First-principles data

MnP-type NiSi in Pnma, #62 / RPBE / density of states N(E) averaged over approximately EF ± 0.2 eV 0.259 states/eV per atom
W2Mo in P-3m1 / DFT-PBE / density of states N(E) averaged over approximately EF ± 0.2 eV 0.490 states/eV per atom / average electron speed at the Fermi level 7.994 10⁵ m/s
(0001)-oriented NiRe₃ surface in P6₃/mmc, #194, film 8.7 angstroms in thickness / optB88-vdW / density of states N(E) averaged over approximately EF ± 0.2 eV 0.632 states/eV per atom
TiMg in Pm-3m, (110) surface, 9.4 Å film / PW91 / density of states N(E) averaged over approximately EF ± 0.2 eV 1.384 states/eV per atom
CuAl4 in I4/m, (001) surface, 7.9 Å film / DFT-PBE / density of states N(E) averaged over approximately EF ± 0.2 eV 0.307 states/eV per atom
(110)-oriented ordered Zr₀.₂Ti₀.₈N surface in I4/mmm, #139, film 4.3 angstroms in thickness / DFT (LDA) / density of states N(E) averaged over approximately EF ± 0.2 eV 0.533 states/eV per atom
(101̄0)-oriented MgTlY surface in P6̄2m, #189, film 19.6 angstroms in thickness / DFT (r2SCAN) / density of states N(E) averaged over approximately EF ± 0.2 eV 0.441 states/eV per atom
CoO₃Ti in R3̄, #148 / DFT-PBEsol / density of states N(E) averaged over approximately EF ± 0.2 eV 0.662 states/eV per atom / spin polarization near EF -100 % / largest single-site spin moment (m_max) 2.450 μ_B; vs experiment: ordered moment = 3.08 μB (for Co, at 1.5 K, by neutron diffraction, on a powder)
Sr2CuO2Br2 in I4/mmm, (100) surface, 6.0 Å film / DFT-PBE (remark: doubtful) / density of states N(E) averaged over approximately EF ± 0.2 eV 0.590 states/eV per atom
(010)-oriented Ga surface in Cmce, #64, film 15.3 angstroms in thickness / DFT (LDA) (remark: doubtful) / density of states N(E) averaged over approximately EF ± 0.2 eV 0.464 states/eV per atom
(110)-oriented CuNi surface in Pm3̄m, #221, film 9.8 angstroms in thickness / DFT-PBEsol / density of states N(E) averaged over approximately EF ± 0.2 eV 1.335 states/eV per atom / spin polarization near EF -57.06 % / largest single-site spin moment (m_max) 0.341 μ_B
(010)-oriented ordered CoAs₀.₅Sb₀.₅ surface in Cm, #8, film 5.5 angstroms in thickness / DFT-PBEsol / density of states N(E) averaged over approximately EF ± 0.2 eV 1.111 states/eV per atom
TiNbO4 in Cmmm, (100) surface, 13.2 Å film / vdW-DF / density of states N(E) averaged over approximately EF ± 0.2 eV 0.469 states/eV per atom
(101̄0)-oriented NTa₂ surface in P3̄1m, #162, film 18.2 angstroms in thickness / DFT-PBE / density of states N(E) averaged over approximately EF ± 0.2 eV 0.501 states/eV per atom
NiAs-type MnSb in P6₃/mmc, #194 / DFT-PBEsol / density of states N(E) averaged over approximately EF ± 0.2 eV 0.611 states/eV per atom / spin polarization near EF -5.85 % / largest single-site spin moment (m_max) 3.159 μ_B; vs experiment: ordered moment = 3.3 μB (NiAs type, powder, for Mn, 293 K, magnetic form factor extrapolated to zero scattering vector, neutron diffraction)
F₂Fe in P4₂/mnm, #136 / DFT-PBEsol (remark: not the ground state) / density of states N(E) averaged over approximately EF ± 0.2 eV 0.479 states/eV per atom / spin polarization near EF -100 % / largest single-site spin moment (m_max) 3.414 μ_B; vs experiment: ordered moment = 4.05 μB (for Fe, at a low temperature)